Calculated properties

Al₂TaW₅ (space group P-4m2, tetragonal) was studied in r2SCAN+SOC, where its volume equals 16 Å³ per atom.

Br₆GeNa₂Pb (space group R3, rhombohedral) (3 GPa) was studied in DFT-r2SCAN, where its volume equals 28 Å³ per atom.

Within HISS, RhSi₂ (space group Fm-3m, cubic) is found to have a volume of 15 Å³ per atom.

PbCdS2 (space group R-3m) was studied in DFT-r2SCAN, where its volume equals 23 Å³ per atom.

Within DFT (LDA), zinc aluminum selenide (space group P-42m, tetragonal) (-0.75% [110] uniaxial strain) is found to have a volume of 23 Å³ per atom. In the lab, unstrained ZnAl2Se4 (I-4) shows a volume of 23.58 Å³/atom (diffraction).

Within revPBE0, AlAs₂B₄P₃ (space group R3m, rhombohedral) (1.5 GPa) is found to have a volume of 14 Å³ per atom.

Within PET-OMat-S (machine-learned potential), ordered CsCd₀.₅Zn₀.₅P (space group P-6m2, hexagonal) is found to have a volume of 32 Å³ per atom.

zinc tin phosphide (space group P-4m2, tetragonal) ((001) biaxial strain, ε = +1.6%) was studied in DFT-PBEsol, where its volume equals 23 Å³ per atom.

Cu₃V (space group Fm-3m, cubic) was studied in DFT-PBEsol, where its volume equals 12 Å³ per atom.

ordered Sn₀.₈₇₅Si₀.₁₂₅ (space group R3m, rhombohedral) was studied in GFN1-xTB (tight binding), where its volume equals 33 Å³ per atom.

AtCl₃ (space group Cmc2₁, orthorhombic) was studied in r2SCAN+D3(BJ), where its volume equals 31 Å³ per atom.

BeN₄Pb₂Zn (space group I-4, tetragonal) was studied in DFT-r2SCAN, where its volume equals 13 Å³ per atom.

CsKS (space group F-43m) was studied in DFT (LDA), where its volume equals 36 Å³ per atom.

H₄SY₂ (space group R-3m, rhombohedral) was studied in PET-OMat-S+D3(BJ) (machine-learned potential), where its volume equals 12 Å³ per atom.

Within rev-vdW-DF2, As₂B₃P₂Sb (space group P3m1, trigonal) is found to have a volume of 16 Å³ per atom.

Within WC, CuInMg (space group I4mm, tetragonal) is found to have a volume of 18 Å³ per atom.

Within PET-MAD-S 1.6 (machine-learned potential), AlPbP (space group P3m1) is found to have a volume of 26 Å³ per atom.

cotunnite-type calcium chloride (space group Pnma, orthorhombic) was studied in DFT-r2SCAN, where its volume equals 23 Å³ per atom. As measured, CaCl2 (Pnnm) has a volume of 28.09 Å³/atom (diffraction).

HfSSe (space group P3m1, trigonal) ((0001) biaxial strain, ε = -1%) was studied in r2SCAN+D3(BJ), where its volume equals 23 Å³ per atom.

Within MS2, As₂Mg (space group Pna2₁, orthorhombic) is found to have a volume of 27 Å³ per atom.

Ag₂S₃Si (space group Cc, monoclinic) (-1% [010] uniaxial strain) was studied in MS0, where its volume equals 21 Å³ per atom.

HfPtS₆Zr (space group P3m1, trigonal) was studied in r2SCAN+D3(BJ), where its volume equals 21 Å³ per atom.

ordered Hg₀.₂₅Zn₀.₇₅Se₀.₅Te₀.₅ (space group P3m1, trigonal) was studied in N12, where its volume equals 27 Å³ per atom.

Within MACE-MPA-0 (machine-learned potential), C₄TaZr₃ (space group Pm-3m, cubic) is found to have a volume of 13 Å³ per atom.

AsBGaN (space group P-6m2, hexagonal) ((0001) biaxial strain, ε = -0.5%) was studied in PET-OMAD-S+D3(BJ) (machine-learned potential), where its volume equals 15 Å³ per atom.

Within DFT-PBEsol, actinium oxide (space group P-3m1, trigonal) (12 GPa) is found to have a volume of 16 Å³ per atom. Experimentally, Ac2O3 (P-3m1) at ambient pressure has a volume of 18.16 Å³/atom (diffraction).

Within r2SCAN+D3(BJ), CaO₆WZn₂ (space group R3, rhombohedral) is found to have a volume of 12 Å³ per atom.

ordered Sr₀.₅Ca₀.₅AuP (space group Imm2, orthorhombic) was studied in DFT-PBEsol, where its volume equals 21 Å³ per atom.

Within HSE06+D3(BJ), ordered GaTe₀.₂₅Se₀.₅S₀.₂₅ (space group Pm, monoclinic) is found to have a volume of 24 Å³ per atom.

B₅Ga₂N₆P (space group R3m, rhombohedral) was studied in MS-B86bl, where its volume equals 8 Å³ per atom.

Within r2SCAN+rVV10, Cr₂Mn (space group Cmcm, orthorhombic) ((010) biaxial strain, ε = -1.6%) is found to have a volume of 11 Å³ per atom.

H₆HfK₂ (space group P-62m, hexagonal) ((0001) biaxial strain, ε = +0.5%) was studied in PET-MAD-S 1.6 (machine-learned potential), where its volume equals 12 Å³ per atom.